Simulation summary

Q: What does PET-OMat-S (machine-learned potential) give for ordered W0.375Mo0.625 in Cmm2 (+3.6% uniaxial deformation along [100], cell otherwise fixed)?
A: The strain energy is 27.33 meV/atom and the σ_uniaxial (tensile > 0) is 14.66 GPa.

Task: estimate the PET-OMat-S (machine-learned potential) result for Au3Zn in Pm-3m (on the lattice of Au3Cd) (remark: without LO-TO splitting).
Answer: top zone-centre optical mode 106 cm^-1

Task: estimate the revPBE result for ordered In0.5Ga0.5As in Aem2.
Answer: volume per atom 27.8 A^3/atom

Task: estimate the MACE-MPA-0 (machine-learned potential) result for ordered Si0.5Sn0.5 in P6_3mc.
Answer: E_form 0.14 eV per atom

Q: What does DFT-LDA give for CuSnO2 in P4mm?
A: The volume per atom is 14.7 A^3/atom.

Q: What does HSE06@PBE give for TaNbO5 in I4mm?
A: The calculated VBM–CBM gap is 3.15 eV.

Task: estimate the GFN1-xTB (tight binding) result for Ga2AlPAs2 in Cm (remark: without LO-TO splitting).
Answer: top zone-centre optical mode 385 cm^-1

Task: estimate the DFT (PBEsol) result for rutile tin dioxide in P4_2/mnm ((001) biaxial strain, ε = +1.2%).
Answer: volume per atom 12.4 A^3/atom
In the lab, unstrained SnO2 (P42/mnm) shows a volume of 11.91 Å³/atom (diffraction).

Q: What does DFT (PBEsol) give for WNbCN in P4/mmm (on the lattice of TiNbCN) (remark: doubtful)?
A: The ⟨v_F⟩ is 6.239 10⁵ m/s.

Task: estimate the rVV10 result for a sheet of HfNbSe2Te2.
Answer: near-Fermi-level density of states (DOS, window half-width ≈ 0.2 eV) 0.519 states/eV per atom

Task: estimate the DFT (PBEsol) result for CdHgS2 in P-4m2 (+4.5% shear strain between [110] and [001]).
Answer: lowest zone-center optical phonon frequency (negative if imaginary) 34.25 cm^-1

Q: What does DFT-LDA give for Al4PAs2Sb in Pmm2?
A: The effective mass of electrons is 0.26 m_e.

Q: What does DFT (PBEsol) give for ordered SnS0.875Se0.125 in P2/m?
A: The calculated VBM–CBM gap is 0.00 eV.

Q: What does DFT (PBEsol) give for Mg3Sn2O7 in Cmc2_1?
A: The calculated E_g (direct) is 2.543 eV.

Task: estimate the PET-MAD-S 1.6 (machine-learned potential) result for HgAl3 in P-6m2.
Answer: volume per atom 17.8 A^3/atom

Q: What does MACE-MPA-0+D3(BJ) (machine-learned potential) give for RbBH8O7 in P-1 (remark: without LO-TO splitting)?
A: The top zone-centre optical mode is 3533 cm^-1.

Task: estimate the DFT (PBEsol) result for CuAlTe2 (copper aluminum ditelluride) in P3m1 (remark: doubtful).
Answer: G_VRH 14.58 GPa, Young's modulus (Voigt–Reuss–Hill average) 40.18 GPa, elastic stiffness constant C11 73.39 GPa, elastic stiffness constant C12 56.94 GPa, elastic stiffness constant C13 31.26 GPa and elastic stiffness constant C33 109.9 GPa

Q: What does MACE-MPA-0 (machine-learned potential) give for Sn3GeSi2N8 in Pm ((001) biaxial strain, ε = +2.4%)?
A: The volume per atom is 14.2 A^3/atom.

Task: estimate the DFT (PBE) result for Ta3Nb3Ru2C4 in P-3m1 (+2% uniaxial deformation along [1-100], cell otherwise fixed).
Answer: near-Fermi-level density of states (DOS, window half-width ≈ 0.4 eV) 0.554 states/eV per atom, strain energy 6.741 meV/atom and σ_uniaxial (tensile > 0) 8.318 GPa

Task: estimate the hybrid DFT (HSE06) result for In3GaO6 in R3.
Answer: calculated VBM–CBM gap 3.06 eV

Task: estimate the DFT (PBEsol) result for MgZnAsI in P3m1.
Answer: cell parameter a 4.392 Å, lattice parameter c 7.033 Å, mass density 4.120 g/cm^3 and average nearest-neighbor distance 2.515 Å

Q: What does DFT-LDA give for HfTa2NbSi4 in Pmm2?
A: The E_form is -0.38 eV per atom.

Task: estimate the DFT (PBE) result for WTiS2Se2 in P3m1 (at 1.5 GPa).
Answer: near-Fermi-level density of states (DOS, window half-width ≈ 0.2 eV) 0.314 states/eV per atom

Q: What does PET-OMat-S (machine-learned potential) give for PtIrGeSi in P4mm?
A: The elastic stiffness constant C44 is 86.88 GPa and the ν_VRH is 0.378.

Task: estimate the DFT (r2SCAN) result for vacancy-ordered double perovskite cesium platinum iodide (cell parameters taken from Rb2PtI6).
Answer: effective mass of electrons 0.36 m_e

Task: estimate the DFT (PBEsol) result for anatase titanium dioxide ((110) biaxial strain, ε = +0.5%).
Answer: strain energy 0.296 meV/atom and average of the two in-plane principal stresses (tension taken as positive) 1.050 GPa

Q: What does DFT (PBEsol) give for L12 PdCu3?
A: The E_form is -0.09 eV per atom.

Q: What does GW (G₀W₀@PBE) give for BaCaYNbO6 in F-43m?
A: The calculated E_g (direct) is 4.424 eV.

Task: estimate the DFT (r2SCAN) result for HfZrGe2O8 in C222 (remark: doubtful).
Answer: hole effective mass (harmonic mean over directions) 4.146 m_e

Task: estimate the hybrid DFT (HSE06) result for CuBiSbCl in P3m1.
Answer: calculated E_g (direct) 1.432 eV

Task: estimate the DFT (PBE) result for SnHfN2 in Ima2.
Answer: effective mass of electrons 0.44 m_e

Task: estimate the DFT (PBEsol) result for Cd3Hg3SeTe5 in Cm.
Answer: average of the 4 shortest interatomic distances from the Hg site 2.782 Å